cubic InP (F-43m): theory against experiment

### Cohesive energy
| source | value | notes |
|---|---|---|
| DFT (r2SCAN) | 3.27 eV/atom | calculated |
| RPA, on the r²SCAN+rVV10 structure | 3.22 eV/atom | calculated |
| AFQMC, on the r²SCAN+rVV10 structure | 3.39 eV/atom | calculated |
| r²SCAN+rVV10 | 3.45 eV/atom | calculated |
| AFQMC | 3.386 eV/atom | calculated |
| diffusion Monte Carlo, on the r²SCAN+rVV10 structure | 3.27 eV/atom | calculated |
| AFQMC on cohesion (with the RPA's size correction) | 3.381 eV/atom | calculated |
| the RPA on formation and cohesion (on r²SCAN's orbitals) | 3.22 eV/atom | calculated |
| experiment | 155 kcal/mol, or 3.36 eV per atom | four-coordinate structure |
| experiment | 3.48 eV per atom | - |
| experiment | 3.3 eV per atom | zincblende |
| experiment | 157.4 kcal/mol, or 3.413 eV per atom | sphalerite, heat of atomization from formation and evaporation heats |

### Lattice constant a
| source | value | notes |
|---|---|---|
| DFT (r2SCAN) | 5.905 Å | calculated |
| PBE0 | 5.896 Å | calculated |
| SCAN | 5.892 Å | calculated |
| rev-vdW-DF2 | 5.926 Å | calculated |
| DFT (PBEsol) | 5.878 Å | calculated |
| BEEF-vdW | 5.981 Å | calculated |
| revPBE | 6.001 Å | calculated |
| LAK | 5.982 Å | calculated |
| DFT (PBE) | 5.959 Å | calculated |
| vdW-DF2 | 6.108 Å | calculated |
| rVV10 | 5.979 Å | calculated |
| hybrid DFT (HSE06) | 5.902 Å | calculated |
| r²SCAN+rVV10 | 5.886 Å | calculated |
| DFT-LDA | 5.832 Å | calculated |
| experiment | 5.869 Å | zincblende, table headed low temperature |

### C11
| source | value | notes |
|---|---|---|
| AM05 | 93.51 GPa | calculated |
| hybrid DFT (HSE06) | 101 GPa | calculated |
| BLYP | 76 GPa | calculated |
| PBE0 | 102 GPa | calculated |
| r²SCAN+D3(BJ) | 98.79 GPa | calculated |
| DFT-LDA | 100.3 GPa | calculated |
| DFT (PBE) | 86.95 GPa | calculated |
| GFN1-xTB (tight binding) | 91.22 GPa | calculated |
| vdW-DF2 | 71.2 GPa | calculated |
| DFT (r2SCAN) | 98.1 GPa | calculated |
| PET-MAD-S 1.6 (machine-learned potential) | 89.17 GPa | calculated |
| optB86b-vdW | 89.3 GPa | calculated |
| PET-MAD-S 1.6+D3(BJ) (machine-learned potential) | 90.76 GPa | calculated |
| DFT (PBEsol) | 94.6 GPa | calculated |
| experiment | 101.1 GPa | - |
| experiment | 102.2 GPa | single crystal, 298 K |

### Longitudinal speed of sound
| source | value | notes |
|---|---|---|
| PET-OMat-S (machine-learned potential) | 4.656 km/s | calculated |
| BEEF-vdW | 4.66 km/s | calculated |
| PET-MAD-S 1.6 (machine-learned potential) | 4.706 km/s | calculated |
| r²SCAN+D4 | 4.926 km/s | calculated |
| RPBE | 4.62 km/s | calculated |
| BLYP | 4.53 km/s | calculated |
| r²SCAN+D3(BJ) | 4.924 km/s | calculated |
| PW91 | 4.725 km/s | calculated |
| DFT-LDA | 4.885 km/s | calculated |
| DFT (r2SCAN) | 4.93 km/s | calculated |
| r²SCAN+rVV10 | 4.94 km/s | calculated |
| CHGNet 0.3.0 (machine-learned potential) | 3.783 km/s | calculated |
| DFT (PBEsol) | 4.797 km/s | calculated |
| DFT (PBE) | 4.706 km/s | calculated |
| experiment | 4.99 km/s | - |

### Electron mobility at 300 K
| source | value | notes |
|---|---|---|
| PBEsol on HSE06 bands with spin–orbit coupling | 3680 cm²/(V s) | calculated |
| experiment | 4600 cm²/(V s) | 295 K |
| experiment | 5400 cm²/(V s) | 300 K, handbook's upper value for pure samples |
| experiment | 4500 cm²/(V s) | zincblende, 300 K |
| experiment | 4700 cm²/(V s) | 300 K, Hall mobility, highest experimental value |

### Thermal expansion at 300 K
| source | value | notes |
|---|---|---|
| DFT (r2SCAN) | 4.678 10⁻⁶/K | calculated |
| r²SCAN+rVV10 | 4.3 10⁻⁶/K | calculated |
| DFT (PBEsol) | 4.467 10⁻⁶/K | calculated |
| DFT (PBE) | 5.655 10⁻⁶/K | calculated |
| DFT-LDA | 4.081 10⁻⁶/K | calculated |
| PET-OMAD-S (machine-learned potential) | 3.836 10⁻⁶/K | calculated |
| experiment | 4.5 10⁻⁶/K | zincblende, 298 K |